Simulation summary

[PBEsol, from the optical spectrum] In8GeO8 (Fm-3m), wavelength: 633, thickness: 10: Drude plasma energy ħω_p = 2.56 eV
[r2SCAN+rVV10, from the optical spectrum] Ba2PbInO6 (C2/m, #12): Drude plasma energy ħω_p = 1.91 eV
[r2SCAN, from the optical spectrum] Mg17Cd22Sb5N6 (P4/mmm, #123), wavelength: 800, thickness: 10: Drude plasma energy ħω_p = 4.52 eV
[r2SCAN, from the optical spectrum] Li16Cu5Al11 (I-43m, #217): Drude plasma energy ħω_p = 5.29 eV
[r2SCAN+rVV10, from the optical spectrum] Nd2MnTe7 (Cmcm, #63), wavelength: 633, thickness: 10: Drude plasma energy ħω_p = 5.24 eV
[r2SCAN, from the optical spectrum] VRu2Rh8Ir (P4/mmm, #123): Drude plasma energy ħω_p = 6.09 eV
[r2SCAN, from the optical spectrum] Li3GaGe2 (Cmcm, #63), wavelength: 633, thickness: 10: Drude plasma energy ħω_p = 5.97 eV
[r2SCAN, from the optical spectrum] K6O (I4/mmm, #139): Drude plasma energy ħω_p = 2.81 eV
[r2SCAN+rVV10, from the optical spectrum] Si3C2 (I4_1/amd, #141): Drude plasma energy ħω_p = 4.56 eV
[r2SCAN+rVV10, from the optical spectrum] MgZr2N3 (Immm, #71): Drude plasma energy ħω_p = 5.10 eV
[r2SCAN, from the optical spectrum] Mn3SbTe2 (Cm, #8), wavelength: 633, thickness: 10: Drude plasma energy ħω_p = 1.70 eV
[r2SCAN, from the optical spectrum] Li2MgGa4 (P6_3/mmc, #194): Drude plasma energy ħω_p = 4.15 eV
[r2SCAN, from the optical spectrum] CaY3CO3 (Pm-3m): Drude plasma energy ħω_p = 4.02 eV
[r2SCAN, from the optical spectrum] LiHf3N4 (I4/mmm): Drude plasma energy ħω_p = 4.98 eV
[r2SCAN, from the optical spectrum] rutile WO2 (P42/mnm): Drude plasma energy ħω_p = 4.20 eV
[r2SCAN, from the optical spectrum] HfTi5N6 (C2/m, #12): Drude plasma energy ħω_p = 6.63 eV
[PBEsol, from the optical spectrum] Na2TlW2Mo2O12 (P42/nnm), wavelength: 555, thickness: 200: Drude plasma energy ħω_p = 4.79 eV
[r2SCAN+rVV10, from the optical spectrum] YC (C2/m): Drude plasma energy ħω_p = 2.94 eV
[r2SCAN+rVV10, from the optical spectrum] K6InP2 (I4/mcm, #140): Drude plasma energy ħω_p = 2.01 eV
[r2SCAN, from the optical spectrum] Sn2Se3 (R-3m): Drude plasma energy ħω_p = 3.45 eV
[r2SCAN, from the optical spectrum] Co3Ga4 (Im-3m, #229): Drude plasma energy ħω_p = 3.82 eV
[r2SCAN, from the optical spectrum] Y3GeS2 (P3112): Drude plasma energy ħω_p = 3.80 eV
[PBEsol, from the optical spectrum] Ca3InO4 (Pm-3m, #221), wavelength: 633, thickness: 10: Drude plasma energy ħω_p = 3.22 eV
[r2SCAN+rVV10, from the optical spectrum] ZrN (R-3m): Drude plasma energy ħω_p = 4.18 eV [measured: ZrN (Fm-3m): plasma energy = 8.07 eV (film, 295 K, Drude-Lorentz fit to published optical spectra)]
[r2SCAN+rVV10, from the optical spectrum] Te5Se (I4/mmm, #139): Drude plasma energy ħω_p = 9.81 eV
[r2SCAN, from the optical spectrum] YSc2O4 (Cmcm, #63): Drude plasma energy ħω_p = 2.85 eV
[r2SCAN, from the optical spectrum] Li3BeC2 (Cm, #8): Drude plasma energy ħω_p = 3.34 eV
[r2SCAN, from the optical spectrum] Ba5Bi6O18 (C2/m, #12): Drude plasma energy ħω_p = 3.24 eV
[r2SCAN, from the optical spectrum] SrZn3Al2 (P6/mmm, #191): Drude plasma energy ħω_p = 5.34 eV
[PBEsol, from the optical spectrum] Li2AuSn (F-43m, #216), wavelength: 633, thickness: 10: Drude plasma energy ħω_p = 6.75 eV
[r2SCAN, from the optical spectrum] BeAlB4 (Cmcm, #63): Drude plasma energy ħω_p = 5.68 eV
[r2SCAN, from the optical spectrum] Ti3MoC3 (Cmcm, #63): Drude plasma energy ħω_p = 3.00 eV